Computed values

zinc-blende CdSe [F-43m]
functional: PET-OMat-S (machine-learned potential)
longitudinal acoustic velocity (polycrystalline average): 3.506 km/s
v$_t$ (polycrystal): 1.712 km/s
elastic-constant Debye temperature T$_D$: 184.5 K
lab value: CdSe (P63mc): longitudinal speed of sound = 3.86 km/s (single crystal, 300 K, piezoelectrically active mode), transverse speed of sound = 1.622 km/s (polycrystal, 295 K, ultrasonic pulse-echo), Debye temperature = 181 K

Ga$_5$Al$_2$P$_2$As$_5$ [R3m]
functional: MACE-MPA-0 (machine-learned potential)
polycrystalline shear modulus in the Voigt-Reuss-Hill approximation: 37.42 GPa
modulus of elasticity (Hill average): 96.42 GPa
elastic tensor component C$_{11}$: 133.4 GPa
elastic tensor component C$_{12}$: 51.94 GPa
elastic tensor component C$_{13}$: 42.92 GPa
elastic tensor component C$_{33}$: 141.8 GPa

ordered CuS$_{0.625}$Se$_{0.375}$ [P3m1]
functional: PET-OMat-S (machine-learned potential)
remark: without LO-TO splitting
maximum zone-center phonon frequency (no LO-TO splitting): 308 1/cm

ordered Hf$_{0.5}$Ti$_{0.5}$B [Pmc2$_1$], (001)-plane biaxial strain: -4.5%
functional: DFT-PBEsol
cell parameter a: 2.981 Å
cell parameter along the b axis: 4.524 Å
cell length c: 6.444 Å
ρ: 9.476 g/cc
avg. NN distance r$_{NN}$: 2.071 Å
shortest Hf–neighbor distance in the first coordination shell: 2.398 Å

CoPdSi$_2$ [P2$_1$], (001)-plane biaxial strain: -3%
functional: revTPSS
mean density of states in a window of roughly ±0.2 eV centred on E$_F$: 0.392 states/eV per atom

Sb$_2$Se$_2$Te [R3m]
functional: DFT (LDA)
remark: doubtful: it includes the strain energy of another functional's geometry
heat of formation: -0.24 eV/atom

Sc3AlN4 [C2/m], +6.75% shear strain between [100] and [010]
functional: MACE-MPA-0 (machine-learned potential)
remark: without LO-TO splitting
maximum zone-center phonon frequency (no LO-TO splitting): 663 1/cm

ThGeTe [I4/mmm]
functional: DFT-PBEsol
min. optical phonon freq. at Γ (imag. as negative): -79.59 1/cm

Ba3Al2HfO8 [Cm]
functional: DFT-PBE
remark: doubtful: it includes the strain energy of another functional's geometry
heat of formation: -2.83 eV/atom

PbSn$_3$O$_4$, two-dimensional crystal, uniaxial strain of -1.2% parallel to the shortest primitive vector
functional: DFT-PBEsol
strain-induced change in total energy: 0.212 meV per atom
uniaxial stress (tension positive): -0.131 N/m

ZnSe [P63/mmc]
functional: PET-OMAD-S+D3(BJ) (machine-learned potential)
heat of formation: -0.39 eV/atom
lab value: ZnSe (zincblende, F-43m): formation enthalpy = -163.2 kJ/mol (300 K)

RuCo$_2$NiSi$_8$ [Pmmm], [010], [100] shear strain component = +1.2%
functional: DFT-PBE
mean density of states in a window of roughly ±0.4 eV centred on E$_F$: 0.345 states/eV per atom

Cs$_2$PbGeI$_6$ [P4/mmm], 6 GPa
functional: PET-OMAD-S (machine-learned potential)
volume: 36.1 Å^3/atom

LaSi$_2$TaO$_8$ [I-4]
functional: MACE-MPA-0 (machine-learned potential)
min. optical phonon freq. at Γ (imag. as negative): 108.7 1/cm

Sn$_3$ZnO$_4$ [Pmm2]
functional: PBE+D3
calculated minimum vertical band gap: 1.804 eV

Nb$_2$O$_5$ [Pmm2]
functional: DFT-r2SCAN
volume: 12.4 Å^3/atom
lab value: Nb2O5 (C2/c): volume = 11.91 Å³/atom (diffraction)

CsGeI$_3$ [P2$_1$/m]
functional: DFT (LDA)
calculated bandgap energy: 2.31 eV
lab value: CsGeI3 (R3m): band gap = 1.6 eV

NaAgHgO$_2$ [I4mm], 2.5 GPa
functional: DFT-PBE
mean density of states in a window of roughly ±0.2 eV centred on E$_F$: 0.116 states/eV per atom

Ta$_4$W$_4$SiCN$_4$ [C222]
functional: DFT-PBE
mean density of states in a window of roughly ±0.4 eV centred on E$_F$: 0.445 states/eV per atom

ordered GaP$_{0.25}$As$_{0.25}$Sb$_{0.5}$ [Cm], (001)-plane biaxial strain: +1.6%
functional: DFT-HSE06
calculated bandgap energy: 0.96 eV

ordered Mg$_{0.5}$Zn$_{0.5}$S$_{0.5}$Se$_{0.5}$ [R3m]
functional: PET-MAD-S 1.6 (machine-learned potential)
volume: 22.8 Å^3/atom

GePN$_3$ [Amm2]
functional: PET-OMat-S (machine-learned potential)
min. optical phonon freq. at Γ (imag. as negative): -32.03 1/cm

In$_2$O$_3$ [C2/m]
functional: HSE06@PBE
calculated minimum vertical band gap: 2.498 eV
lab value: In2O3 (cubic, Ia-3): band gap = 2.8 eV

YLu$_2$ScO$_6$ [R3]
functional: DFT-PBEsol
CBM effective mass: 0.51 m0